Crystal	Space group	Case	observed	Method	Calculated band gap [eV]
Sr<sub>2</sub>Au<sub>2</sub>Bi(110) surface	Cmmm, No. 65	13.5 Å thick	-	optB88-vdW	0.0
Cu2HoSi2	I4/mmm	-	-	HSE06 hybrid DFT	0.0
orthorhombic YNiO<sub>3</sub>(001) surface	-	5.1 Å thick	-	HSE06 hybrid DFT	1.6
AuInTe<sub>2</sub>	Pccm, No. 49	-	-	HSE06+D3	1.4
ordered Hf<sub>0.75</sub>Ti<sub>0.25</sub>Se<sub>2</sub>	P-3m1, No. 164	-	-	HSE06+D3(BJ)	0.8
antifluorite Li<sub>2</sub>O(311) surface	-	5.5 Å thick	bulk Li2O (Fm-3m): band gap = 8.0 eV	DFT-LDA	2.3
Al<sub>2</sub>O<sub>3</sub>(10-10) surface	P6<sub>3</sub>/mmc, No. 194	10.5 Å thick	bulk Al2O3 (phase not stated): band gap = 8.7 eV (approximate value)	sX-LDA	3.9
TaSiP(100) surface	P4/nmm, No. 129	10.2 Å thick	-	HISS	0.0
Hf<sub>2</sub>VSe<sub>6</sub>	R-3, No. 148	-	-	HSE12s	0.0
MgTl<sub>2</sub>Cl<sub>4</sub>(001) surface	C2/m, No. 12	15.1 Å thick	-	HISS	4.8
Ga13C2	R-3m	-	-	HSE06 hybrid DFT	0.0
InGeTe<sub>3</sub>	P-31m, No. 162	ultrathin sheet, layer number N = 1	-	HSE12	1.8
Ta2Nb	P-3m1	(10-10) surface, 16.1 Å film	-	WC	0.0
CuIn<sub>2</sub>Sb<sub>2</sub>	P2<sub>1</sub>/c, No. 14	-	-	HISS+SOC	0.0
TiPtSi<sub>2</sub>(010) surface	Pmn2<sub>1</sub>, No. 31	5.6 Å thick	-	PBEsol+DMFT	0.0
CrSiTe<sub>3</sub>	R-3, No. 148	ultrathin sheet, layer number N = 1	bulk CrSiTe3 (layered rhombohedral R-3): band gap = 0.4 eV (single crystal, 300 K, UV-visible absorption)	r2SCAN+D3(BJ)	0.7
PdNi3In6	P3m1	(11-20) surface, 6.6 Å film	-	HSE06 hybrid DFT	0.0
Ga<sub>2</sub>S<sub>5</sub>	I4/m, No. 87	-	-	HSE06 hybrid DFT	2.9
Hf2STe3	C2/m	sheet, 1 layer	-	HSE06+D3(BJ)	0.3
RuPtZnAl	F-43m	(110) surface, 17.0 Å film	-	HSE06 hybrid DFT	0.0
HfZrO	P3m1	(11-20) surface, 4.8 Å film	-	HSE06 hybrid DFT	0.0
Ti<sub>3</sub>TaIn<sub>2</sub>	P4/mmm, No. 123	-	-	OFR2	0.0
MgSc<sub>5</sub>Ir<sub>4</sub>(101) surface	P4/mmm, No. 123	12.3 Å thick	-	r2SCAN meta-GGA	0.0
Sr<sub>2</sub>ScBiO<sub>6</sub>(010) surface	P2<sub>1</sub>/c, No. 14	5.8 Å thick	-	HSE06 hybrid DFT	2.9
Sc<sub>5</sub>IrZn<sub>4</sub>(101) surface	P4/mmm, No. 123	12.8 Å thick	-	BEEF-vdW	0.0
W<sub>4</sub>Ir<sub>5</sub>Zn(110) surface	P4/mmm, No. 123	7.8 Å thick	-	HSE06 hybrid DFT	0.0
Ca3Ga4Si2	-	(110) film, about 8 Å thick (on the ordered crystal's own axes), with Sr for the outermost Ca	-	DFT (PBEsol)	0.0
RbAuSe(100) surface	Cmcm, No. 63	13.5 Å thick	-	HISS	2.9
CaPtAs	P-6m2, No. 187	-	CaPtAs (I41md): band gap = 0 eV (a metal, no gap)	HSE06 hybrid DFT	0.0
Y<sub>2</sub>ZnIn(110) surface	P4/mmm, No. 123	10.1 Å thick	-	EV93	0.0
Mg<sub>2</sub>AgInS<sub>4</sub>(010) surface	Cm, No. 8	8.1 Å thick	-	r2SCAN+D4	1.9
InAl<sub>2</sub>NAs<sub>2</sub>(11-20) surface	P3m1, No. 156	7.7 Å thick	-	HSE06 hybrid DFT	1.7